Computed values

r2SCAN+U predicts that a (311) slab of galaxite (MnAl2O4) (remark: may be polar) has a surface energy of 1.8 J/m2.
r²SCAN gives a half-Heusler MgCuSb(100) slab a work function of 4.0 eV.
TASK gives AgOF in P-1 a calculated excess of the least direct gap over the band gap in TASK of 0.13 eV.
r²SCAN gives Nd2PbO in P4/nmm (remark: without scattering by electrons; metallic, and in good metals electrons carry most of the heat; the lattice part leaves out scattering by electrons, so may be too high) a lattice thermal conductivity along a at 300 K by the Boltzmann equation in r2SCAN of 10.99 W/(m K), a lattice thermal conductivity along b at 300 K by the Boltzmann equation in r2SCAN of 10.99 W/(m K), a lattice thermal conductivity along c at 300 K by the Boltzmann equation in r2SCAN of 4.01 W/(m K), a mean lattice thermal conductivity with one isotope of each element at 300 K by the Boltzmann equation in r2SCAN of 8.95 W/(m K) and a lattice thermal conductivity in its best direction at 300 K by the Boltzmann equation in r2SCAN of 10.99 W/(m K).
r²SCAN gives La2Ru2Si2C in C2/m (element: C) a mean screening shift of C 1s of -1.45 eV.
HSEsol predicts that ordered In0.5Al0.5BO3 in R-3 has a volume of 9 Å³/atom.
Ziman's formula (on r2SCAN's electron-phonon coupling, with PBEsol's spin-orbit correction) predicts that AgSnSe2 in R-3m has a rise of the phonon-limited resistivity with temperature at 300 K in r2SCAN, with any correction for spin-orbit coupling of 0.343 % per K.
r²SCAN gives BaSiO3 in R-3m an energy of formation of -3.0 eV/atom. Experiment gives BaSiO3 (P212121) a formation enthalpy of -1628 kJ/mol (298 K, calorimetry).